First-principles data

Crystal & Symmetry & Case & Theory & Remark & Result & lab value \\
\hline
tetragonal Pb5S4Se & I4/m & - & HSE06 & - & theoretical minimum vertical band gap 0.865 eV & - \\
orthorhombic BaSe3 & Cmcm & - & r2SCAN+D4 & - & theoretical minimum vertical band gap 0.377 eV & BaSe3 (P-421m): smallest direct gap 1.7 eV (powder, optical absorption edge) \\
orthorhombic CaPb2Te3(010) & Immm & 12.8 Å thin film & GGA-PBEsol & - & theoretical minimum vertical band gap 1.291 eV & - \\
monoclinic NaHClBr & Cm & - & GGA-PBEsol & - & theoretical minimum vertical band gap 4.696 eV & - \\
tetragonal Ba3Lu2O6(101) & I4/mmm & 4.2 Å thin film & r2SCAN+rVV10 & - & theoretical minimum vertical band gap 3.034 eV & - \\
LaZnPS & R-3m & (11-20) surface, 10.8 Å film & SG4 & - & theoretical minimum vertical band gap 1.231 eV & - \\
monoclinic NaAsS2(001) & C2/c & 5.5 Å thin film & rSCAN & - & theoretical minimum vertical band gap 1.526 eV & bulk NaAsS2 (P21/c): band gap 2.23 eV \\
Ag2Ga2SSe3 & C2 & (100) surface, 5.4 Å film & rev-vdW-DF2 & - & theoretical minimum vertical band gap 1.525 eV & - \\
orthorhombic CdZnS2 & Pmn21 & - & HSE06 & - & theoretical minimum vertical band gap 2.558 eV & - \\
orthorhombic Cu2GeS2Te & Imm2 & - & HSE06 & - & theoretical minimum vertical band gap 1.248 eV; direction-averaged hole mass mh (harmonic mean) 0.295 m_e & - \\
rhombohedral RbLi2BiCl6(11-20) & R-3 & 9.9 Å thin film & LDA & doubtful: the cell's symmetry or starting geometry may have kept it from a lower structure & theoretical minimum vertical band gap 3.192 eV & - \\
trigonal InSiS3 & P-31m & 2D slab, layer count 3 & HSE06+D3 & - & theoretical minimum vertical band gap 2.848 eV & - \\
CsRbTlBi & - & (010) film, about 9 Å thick (on the ordered crystal's own axes), with Na for the outermost Rb & HSE06 & - & theoretical minimum vertical band gap 0.689 eV & - \\
Pb2CdSnTe4 & R3m & (11-20) surface, 6.7 Å film & r²SCAN & - & theoretical minimum vertical band gap 0.504 eV & - \\
orthorhombic Ca2PtO4(100) & Pbam & 11.4 Å thin film & HSE06 & - & theoretical minimum vertical band gap 1.707 eV & - \\
Al2PAs & - & thin film exposing the (110) face, about 8 Å thick, with nitrogen in place of the outermost arsenic & SCAN+rVV10 & - & theoretical minimum vertical band gap 1.525 eV & - \\
SrHI & P4/nmm & - & HSE06+D3 & - & theoretical minimum vertical band gap 4.427 eV & - \\
rhombohedral Ga3B2P3Sb2(11-20) & R3m & 3.8 Å thin film & vdW-DF2 & - & theoretical minimum vertical band gap 1.258 eV & - \\
V2Ru3Ge2 & R3m & (11-20) surface, 6.2 Å film & HISS & doubtful & theoretical minimum vertical band gap 0.338 eV & - \\
tetragonal Sr2HfSnO6(100) & I4/m & 8.5 Å thin film & r²SCAN & - & theoretical minimum vertical band gap 3.046 eV & - \\
monoclinic Mg2TaN3(110) & C2/c & 9.9 Å thin film & HSEsol & - & theoretical minimum vertical band gap 2.994 eV & - \\
orthorhombic Zn2AlNO2(100) & Cmc21 & 9.5 Å thin film & HSE06 & - & theoretical minimum vertical band gap 3.455 eV & - \\
trigonal LiYCu2P2(10-10) & P-3m1 & 3.4 Å thin film & HISS & doubtful & theoretical minimum vertical band gap 0.741 eV & - \\
Cs3H2F & I4/mmm & (110) surface, 6.1 Å film & WC & doubtful: the pseudopotential, basis or grid may have caused an error & theoretical minimum vertical band gap 3.070 eV & - \\